First-principles data

compound & space group & case & theory & remark & result & experiment \\
\hline
Heusler MgNi2In & Fm-3m & (331) surface, no spin & DFT-PBEsol & - & work function 4.12 eV & - \\
O5 Sc6 & C2/m & - & DFT-r2SCAN & - & formation energy -2.85 eV per atom & - \\
Ru1 Sc3 Si3(103) surface & Pnma & - & DFT-r2SCAN & - & work function 3.80 eV & - \\
Co4 Fe7 Ga1(20$\bar{1}$) surface & P$\bar{1}$ & - & DFT-r2SCAN & - & surface energy 2.42 J/m² & - \\
Al1 B1 Ta1 & Cmcm & - & DFT-r2SCAN & - & calculated band gap 0.00 eV & - \\
RbBaI3 & R-3 & (10-17) surface & DFT-r2SCAN & perhaps lowered by a distortion & surface energy 0.13 J/m² & - \\
Co1 Te1 Y4 & R3m & - & DFT-r2SCAN & - & formation energy -0.50 eV per atom & - \\
Co2AlGe & Fm-3m & - & DFT-r2SCAN & - & shear modulus 96 GPa; Young's modulus 247 GPa & - \\
Al3 H2 K1 O12 Si3 & Cc & - & DFT-r2SCAN & - & density 2.82 g/cm³; energy above competing phases 8 meV/atom; cohesive energy 5.90 eV/atom & Al3 H2 K1 O12 Si3 (muscovite, C2/c): density 2.8 g/cm³ (specific gravity) \\
In2TeS2 & R3m & - & r2SCAN+rVV10 & - & formation energy -0.59 eV per atom & - \\
Ca2Mg(CO3)3 & P31c & - & diffusion Monte Carlo on cohesion (with LDA's fixed nodes) & - & cohesive energy by diffusion Monte Carlo 5.87 eV per atom & - \\
Na2Mg3F8 & C2/m & - & DFT-r2SCAN & - & bulk modulus 55 GPa & - \\
Cu1 Ga1 Mo2 O8 & C2/c & - & DFT-HSE06 & - & calculated band gap 1.20 eV & - \\
Ga1 Mg2 N4 Sb1 & Pmn2$_{1}$ & - & DFT-r2SCAN & - & magnetic moment 0.00 μB per atom & - \\
Ag3 Nb1 S4 & P$\bar{4}$3m & - & r2SCAN+rVV10 & - & volume 26.8 Å³ per atom & - \\
wurtzite-derived Mg$_{2}$PN$_{3}$ & - & - & AFQMC on the volume (with the RPA's size correction) & - & bulk modulus by AFQMC 159.5 GPa; volume by AFQMC 10.81 Å³ per atom; correction by AFQMC to the volume 0.3 % & volume 10.87 Å³/atom (diffraction) \\
Mg9 Si5(11$\bar{2}$0) surface & P6$_{3}$/m & - & DFT-r2SCAN & - & surface energy 0.95 J/m² & - \\
K6Na2MnW6O24·12H2O & R-3m & - & r2SCAN+U+rVV10 & - & calculated band gap 3.00 eV & - \\
Si6 Th5 & Cmmm & - & DFT-r2SCAN & - & magnetic moment 0.00 μB per atom & - \\
wurtzite indium(III) arsenide & P6$_{3}$mc & - & r2SCAN+rVV10 & - & relative energy of the rock-salt form 189 meV per atom & - \\
calcium magnesium oxide & Pmmn & - & AFQMC on cohesion (with the RPA's size correction) & - & cohesive energy by AFQMC 5.26 eV per atom; share of the cohesive energy that comes from correlation 33 % & - \\
ilmenite sodium niobium oxide & - & - & DFT-r2SCAN & - & density 4.25 g/cm³; energy above competing phases -49 meV/atom; cohesive energy 5.95 eV/atom & NaNbO3 (orthorhombic, Pbcm): density 4.55 g/cm³ \\
Fe2 Li1 Na1 O12 Si4 & C2 & - & r2SCAN+U, by a search for non-collinear orders & - & net moment with spins free to turn 0.00 μB per formula unit & - \\
ErCoIn5 & P4/mmm & - & r2SCAN with the coupling to phonons & - & Sommerfeld coefficient γ in r2SCAN 6.11 mJ/(mol K²) & - \\